We ran Stillinger-Weber (force field) on Hg2CdSTe2 (space group Cm) (remark: without LO-TO splitting) and found that its highest-frequency Γ mode without LO–TO splitting is 332 1/cm. When EuMg6In2 (space group P4/mmm) is calculated with PBEsol (remark: without LO-TO splitting), the highest-frequency Γ mode without LO–TO splitting is 250 1/cm. When ordered InAs0.4Sb0.6 (space group R3m) is calculated with PBEsol (remark: without LO-TO splitting), the highest-frequency Γ mode without LO–TO splitting is 207 1/cm. When HfTi2Ru3Al6 (space group Imm2) is calculated with r²SCAN (remark: without LO-TO splitting), the highest-frequency Γ mode without LO–TO splitting is 400 1/cm. When ordered Sn0.2Si0.3Ge0.5 (space group R3m) ([0001], [1-100] shear strain component = +0.75%) is calculated with r²SCAN (remark: without LO-TO splitting), the highest-frequency Γ mode without LO–TO splitting is 393 1/cm. We ran r²SCAN on Ag2BiSbSe4 (space group P2/m) (remark: without LO-TO splitting) and found that its highest-frequency Γ mode without LO–TO splitting is 159 1/cm. When unstrained CdTe (F-43m) is measured, the highest zone-centre phonon is 141 cm⁻¹ (Raman scattering). We ran PET-MAD-S 1.6 (machine-learned potential) on cinnabar CdTe (-1.2% (10-10) biaxial strain) (remark: without LO-TO splitting) and found that its highest-frequency Γ mode without LO–TO splitting is 164 1/cm. Experiment gives unstrained CoSi (P213) a highest zone-centre phonon of 420 cm⁻¹ (single crystal, infrared reflectivity). We ran LDA on B2 CoSi (under uniaxial strain of +1% in the [001] direction) (remark: without LO-TO splitting) and found that its highest-frequency Γ mode without LO–TO splitting is 288 1/cm. We ran PBEsol on χ-WCo3 (remark: without LO-TO splitting) and found that its highest-frequency Γ mode without LO–TO splitting is 310 1/cm. We ran r²SCAN on TiVRu2Si4 (space group P4/mmm) (using the TiVNi2Si4 cell parameters) (remark: without LO-TO splitting) and found that its highest-frequency Γ mode without LO–TO splitting is 455 1/cm. We ran PET-OMat-S (machine-learned potential) on AgHg2BTe4 (space group I-4) (remark: without LO-TO splitting) and found that its highest-frequency Γ mode without LO–TO splitting is 471 1/cm. We ran PBEsol on Cd3Zn4Se7 (space group R3m) (-2% (0001) biaxial strain) (remark: without LO-TO splitting) and found that its highest-frequency Γ mode without LO–TO splitting is 243 1/cm. We ran PET-OMAD-S (machine-learned potential) on In4P2BiSb (space group P-4m2) (remark: without LO-TO splitting) and found that its highest-frequency Γ mode without LO–TO splitting is 284 1/cm. We ran PBEsol on Al6PAs2Sb3 (space group P3m1) (remark: without LO-TO splitting) and found that its highest-frequency Γ mode without LO–TO splitting is 424 1/cm. We ran PBEsol on In2Al3GaAs4P2 (space group Cm) (external pressure of 2 GPa) (remark: without LO-TO splitting) and found that its highest-frequency Γ mode without LO–TO splitting is 398 1/cm. We ran PBEsol on NaAl2S3I (space group Cm) (-2.25% biaxial strain in the (001) plane, other dimensions held) (remark: without LO-TO splitting) and found that its highest-frequency Γ mode without LO–TO splitting is 493 1/cm. We ran r²SCAN on AgCuIn2Se4 (space group I-4) (remark: without LO-TO splitting) and found that its highest-frequency Γ mode without LO–TO splitting is 211 1/cm. We ran PET-MAD-S 1.6 (machine-learned potential) on MgGeF6 (space group Fm-3m) (remark: without LO-TO splitting) and found that its highest-frequency Γ mode without LO–TO splitting is 698 1/cm. We ran r²SCAN+D3(BJ)-ATM on Rb2InScS4 (space group P2/m) (remark: without LO-TO splitting) and found that its highest-frequency Γ mode without LO–TO splitting is 309 1/cm. We ran r²SCAN on Pt2Ag3 (space group R-3m) (remark: without LO-TO splitting) and found that its highest-frequency Γ mode without LO–TO splitting is 173 1/cm. We ran PBEsol on InAl5P3Bi3 (space group P3m1) (remark: without LO-TO splitting) and found that its highest-frequency Γ mode without LO–TO splitting is 412 1/cm. When Ca2Pt3Si (space group R-3m) is calculated with PBEsol (remark: without LO-TO splitting), the highest-frequency Γ mode without LO–TO splitting is 280 1/cm. We ran EAM (force field) on Ta7Mo (space group P4/mmm) (remark: without LO-TO splitting) and found that its highest-frequency Γ mode without LO–TO splitting is 188 1/cm. We ran PET-OMAD-S (machine-learned potential) on ordered Mg0.25Hg0.5Zn0.25S (space group R3m) (remark: without LO-TO splitting) and found that its highest-frequency Γ mode without LO–TO splitting is 363 1/cm.